GFN1-xTB (tight binding) predicts that In$_{5}$PAs$_{4}$ [I$\bar{4}$] (-3% strain along [100], no Poisson relaxation) has an energy relative to the unstrained cell of 5.745 meV/atom and a uniaxial stress, positive in tension of -2.259 GPa. DFT-r2SCAN predicts that NbBiSr$_{2}$O$_{6}$ [Amm2] has a mean electron effective mass of 0.84 m_e. AM05 gives Ge$_{4}$Sn [C2/m] (remark: doubtful: it includes the strain energy of another functional's geometry) a formation energy of 0.03 eV/atom. In the lab, WSSe (P3m1) shows an optical gap of 1.89 eV (film, 1 layer, 4 K, reflectance contrast and photoluminescence). DFT-HSE06 gives 2H-WSSe ([0001]–[11$\bar{2}$0] shear strain: +1.8%) a calculated band gap of 1.29 eV. SevenNet-0 (machine-learned potential) gives LuLaMgO$_{4}$ [I4mm] (remark: without LO-TO splitting) a highest zone-center phonon frequency of 758 cm-1. DFT-PBEsol gives TiSr$_{2}$GeO$_{6}$ [Fm$\bar{3}$m] (in the Sr$_{2}$ZrGeO$_{6}$ lattice) a lowest optical phonon at the zone centre (negative if imaginary) of 54.33 cm⁻¹ and a mean electronic relative permittivity of 5.383. PET-OMAD-S (machine-learned potential) gives WMoSe$_{6}$ [P4mm] (remark: doubtful: it relaxed to a cell whose proportions differ from the given one's by over 8%) a volume of 32.1 Å³/atom. PET-MAD-S 1.6 (machine-learned potential) gives GaInTeSe [P2/m] (+1.6% uniaxial strain parallel to [001]) a volume of 25.8 Å³/atom. DFT-r2SCAN gives CuAuO$_{2}$ [R$\bar{3}$m] a density of 8.529 g/cm³, a mean distance to the nearest neighbour of 1.898 Å, a lattice constant a of 3.488 Å, a lattice constant c of 16.21 Å and a mean distance from the Au site to its 6 nearest neighbours of 2.209 Å. PBE+U predicts that Co$_{2}$Na$_{2}$C$_{3}$O$_{9}$ [Amm2] has a largest spin moment on one atom of 2.700 μB. DFT-PBEsol gives Al$_{4}$Ga$_{3}$P$_{2}$As$_{5}$ [Cm] (biaxial ε$_{∥}$ = -3%, (010) plane) a mean electron effective mass of 0.33 m_e. DFT-PBE gives Mn$_{2}$STe [R$\bar{3}$m] (remark: not the ground state) a density of states within about 0.2 eV of the Fermi level of 0.611 states/eV per atom, a mean Fermi velocity of 4.044 10⁵ m/s, a spin polarisation near the Fermi level of -20.95 % and a largest spin moment on one atom of 3.938 μB. DFT-r2SCAN gives Zn$_{3}$HgCdS$_{5}$ [R3m] (biaxial ε$_{∥}$ = +0.8%, (0001) plane) a hole mass (harmonic mean over directions) of 0.429 m_e, an energy relative to the unstrained cell of 0.936 meV/atom and a mean in-plane stress, positive in tension of 0.945 GPa. r2SCAN+rVV10 gives VScS2Se2 [#156] a net magnetic moment of 0.14 μB/atom. SevenNet-0 (machine-learned potential) gives InCu$_{2}$ScO$_{4}$ [P2/m] (biaxial ε$_{∥}$ = -1%, (001) plane) an energy relative to the unstrained cell of 1.679 meV/atom and a mean in-plane stress, positive in tension of -1.979 GPa. DFT-PBE gives Al$_{4}$P$_{3}$As [Cm] a longitudinal speed of sound in a polycrystal of 7.223 km/s, a transverse speed of sound in a polycrystal of 4.120 km/s and an elastic Debye temperature of 490.4 K. DFT-PBEsol predicts that cesium hexafluorogermanate (Cs$_{2}$GeF$_{6}$) [Fm$\bar{3}$m] has a static dielectric constant of 6.0. DFT-PBE gives TiWO$_{4}$ [I$\bar{4}$m2] (biaxial ε$_{∥}$ = +1%, (001) plane) a lowest optical phonon at the zone centre (negative if imaginary) of 94.99 cm⁻¹. In the lab, AlGa2N3 (alloy, P63mc) shows a band gap of 4.09 eV (film, photoluminescence peak). HSEsol gives AlGa$_{2}$N$_{3}$ [P6$_{3}$mc] a calculated smallest direct gap of 3.812 eV. DFT-PBE gives ZrAgZnC2 [I-4m2] (-2.4% biaxial strain in the (001) plane, other dimensions held) a density of states within about 0.2 eV of the Fermi level of 0.433 states/eV per atom, an energy relative to the unstrained cell of 16.63 meV/atom and a mean in-plane stress, positive in tension of -6.114 GPa. r2SCAN+rVV10 gives Co$_{2}$Al$_{2}$WTi [Pm] (remark: doubtful: it includes the strain energy of another functional's geometry) a formation energy of -0.23 eV/atom. DFT (LDA) predicts that Sn$_{2}$LaKO$_{6}$ [P4/mmm] has a volume of 13.0 Å³/atom. CHGNet 0.3.0 (machine-learned potential) predicts that VTiCN [P4/mmm] (+3% uniaxial strain parallel to [001]) has a volume of 9.6 Å³/atom. DFT-PBE gives trimolybdenum phosphide (Mo$_{3}$P) [I$\bar{4}$2m] (-1.6% uniaxial strain parallel to [100]) a density of states within about 0.4 eV of the Fermi level of 0.676 states/eV per atom. PW91 predicts that strontium aluminum niobate (Sr$_{2}$AlNbO$_{6}$) [P4/mmm] (biaxial ε$_{∥}$ = -3%, (100) plane) (remark: doubtful) has a mean electron effective mass of 0.41 m_e. DFT-PBE gives AlSc$_{2}$N$_{3}$ [P$\bar{3}$m1] an elastic constant C13 of 87.18 GPa, an elastic constant C33 of 464.6 GPa, an elastic constant C44 of 133.6 GPa, a Poisson's ratio (Hill average) of 0.222, a longitudinal speed of sound in a polycrystal of 9.825 km/s and a transverse speed of sound in a polycrystal of 5.874 km/s. Experiment gives TiN (cubic, Fm-3m) a density of 5.4 g/cm³ (293 K). DFT-PBEsol predicts that B3 titanium mononitride has a density of 4.354 g/cm³, a mean distance to the nearest neighbour of 1.972 Å, a lattice constant a of 4.553 Å and a shortest distance from Ti to another atom of 1.972 Å. DFT-PBEsol predicts that Cs$_{6}$OCl$_{4}$ [R$\bar{3}$c] has a calculated band gap of 1.98 eV. DFT-PBEsol predicts that TiMoN [I-4m2] has a density of states within about 0.4 eV of the Fermi level of 0.600 states/eV per atom and an energy relative to the Imma order of 11.29 meV/atom. PBE+U gives CrBeCsF$_{6}$ [P2$_{1}$/m] a largest spin moment on one atom of 2.910 μB. DFT-PBEsol gives GaAl$_{3}$N$_{4}$ [Pm$\bar{3}$m] (under 9 GPa pressure) a lowest optical phonon at the zone centre (negative if imaginary) of 236.2 cm⁻¹. Stillinger-Weber (force field) predicts that HgCdSTe [Pmm2] (+2% (001) biaxial strain, out-of-plane dimension fixed) has an energy relative to the unstrained cell of 7.702 meV/atom and a mean in-plane stress, positive in tension of 2.047 GPa.